Computed values

(10-11) strontium carbonate surface in P63/mmc / r2SCAN / surface energy 0.33 J/m2
Cu4Bi2S5 in R-3m / r2SCAN / formation energy -0.20 eV/atom
Fe4Rh3Pd in Im-3m, double counting: fixed, bands: r2scan, kelvin: 600 / r²SCAN+DMFT at 600 K with a fixed double counting, paramagnetic / paramagnet's gap by DMFT 0.0 eV / paramagnet's largest lasting local moment along one axis by DMFT 2.82 μB / largest instantaneous local moment along one axis by DMFT 2.98 μB
SnPbCa2TeSe3 in Pmmm / r2SCAN / formation energy -1.32 eV/atom
Sn2InCo in P-3m1 / r2SCAN (remark: the magnetic order is undecided) / net magnetic moment 0.00 μB/atom
Cr2AuC in P63/mmc / r2SCAN / largest atomic moment 2.10 μB / magnetisation 0.00 T / size of the spin polarisation at Fermi level 0.00 % / lead of parallel spins over the best other order -211.3 meV per magnetic atom
AgPd5Ni3 in I4mm / r2SCAN / theoretical band gap 0.00 eV
La3O4 in P-3m1 / r2SCAN (remark: the magnetic order is undecided) / net magnetic moment 0.14 μB/atom
SnFeNiMgSe4 in Cmcm / r²SCAN+rVV10 / volume 21.6 Å³/atom
Fe4NbZr in F-43m / r2SCAN / shear modulus 87 GPa / Young's modulus 218 GPa
SnAlCr2Ti4 in P-4m2 / PBEsol / shear modulus 51 GPa / Young's modulus 135 GPa
(110) AgCs3O surface in Pm-3m / r2SCAN (remark: perhaps lowered by a distortion) / surface energy 0.13 J/m2
MoO3 in I23 / r²SCAN+U / net magnetic moment 0.00 μB/atom
CrB-type manganese monoboride / r2SCAN / largest atomic moment 2.16 μB / magnetisation 1.46 T / size of the spin polarisation at Fermi level 8 % / lead of parallel spins over the best other order 5 meV per magnetic atom; vs measured: saturation moment per atom = 0.77 μB (10 K, vibrating-sample magnetometry)
Sn29Si5 in F-43m / r2SCAN / net magnetic moment 0.00 μB/atom
(112) Ga4NiFe2 surface in I4/mmm / r2SCAN / work function 4.56 eV
CoY2Se2F4 in P2/m / r²SCAN+rVV10 / formation energy -3.09 eV/atom
TiHf2N2 in C2/m / r²SCAN+DMFT at 600 K with a fixed double counting, paramagnetic / paramagnet's gap by DMFT 0.0 eV / mass enhancement by DMFT 1.07 / electronic heat capacity coefficient γ by DMFT, per formula unit 4.6 mJ/(mol K²) / largest instantaneous local moment along one axis by DMFT 1.51 μB / paramagnet's largest lasting local moment along one axis by DMFT 0.10 μB
La2Ge2VN5 in Amm2 / r2SCAN / formation energy -0.84 eV/atom
(10-14) Ta11CrN12 surface in P-62m / r2SCAN / surface energy 2.46 J/m2
Sr2AlGeRu2O10 in Pc / r²SCAN+U / formation energy -2.18 eV/atom
ordered MgSn0.5Ge0.5P2 in Pc, light: 450, lifetime: 1, gap: HSE06, bands: semilocal / HSE06, with r²SCAN's spin-orbit correction / theoretical band gap in the cell 2.14 eV
(001) MoFeCsO5 surface in P21 / r2SCAN / surface energy 0.12 J/m2
WNiSiO6 in P2 / r²SCAN+U / largest atomic moment 1.71 μB / magnetisation 0.00 T / lead of parallel spins over the best other order -6.4 meV per magnetic atom
ordered Rb0.75K0.25BF4 in Pm / r2SCAN / formation energy -3.25 eV/atom
SrMo6Se6 in P-1 / GW (G₀W₀@HSE06) / theoretical band gap 0.30 eV
H6B8O15 in Aem2 / r²SCAN+rVV10 / shear modulus 109 GPa / Young's modulus 244 GPa
antimony(III) telluride in Pnma / optB88-vdW / density 6.04 g/cm³ / energy above competing phases 40 meV/atom; vs measured: Sb2Te3 (rhombohedral, R-3m): density = 6.5 g/cm³
Mn2Li2F7 in P-1 / r²SCAN+U (remark: the magnetic order is undecided) / net magnetic moment 0.82 μB/atom
LiVWO6 in Cm / DD-r²SCANH with spin-orbit coupling / excess of the least direct gap over the band gap by DD-r2SCANH 0.03 eV
V2Gd2O7 in P-1 / a test of r²SCAN+U's magnetic order (no splitting calculated) (remark: not an altermagnet) / mean altermagnetic splitting in HSE06 0.000 eV
ScPdZnF7 in P21/c / r2SCAN / volume 11.9 Å³/atom